Calculated properties

compound & symmetry & case & theory & V/N [Å³ per atom] & measured \\
\hline
TbP & Fm-3m & - & DFT-r2SCAN & 23.1 & volume = 23.00 Å³/atom (diffraction) \\
BaCaAlF7 & P2/c & - & DFT-r2SCAN & 13.5 & volume = 13.59 Å³/atom (293 K, diffraction) \\
Mg4Ni5Sb4 & R3m & - & r²SCAN+rVV10 & 16.9 & - \\
Y3BiO & Pm-3m & - & r²SCAN+rVV10 & 21.9 & - \\
FeO (iron(II) oxide) & I4̄m2 & - & r²SCAN+U & 12.0 & FeO (R-3m): volume = 10.07 Å³/atom (8 K, diffraction) \\
InSb₂Se & P4/mmm & - & r²SCAN+rVV10 & 26.9 & - \\
RhPS & P213 & - & r²SCAN+rVV10 & 15.0 & - \\
LiAu2Si & Pnma & - & DFT-r2SCAN & 17.2 & - \\
Ca₇ZnSc₁₆Se₃₂ & C2/m & - & HSEsol & 24.4 & - \\
D022 niobium trialuminide & - & - & r²SCAN+rVV10 & 15.7 & - \\
AlN (aluminum nitride) & Fm3̄m & no spin & DFT-r2SCAN & 8.2 & AlN (P63mc): volume = 10.43 Å³/atom (diffraction) \\
Fe₆CoSi & R3m & - & r²SCAN+rVV10 & 11.2 & - \\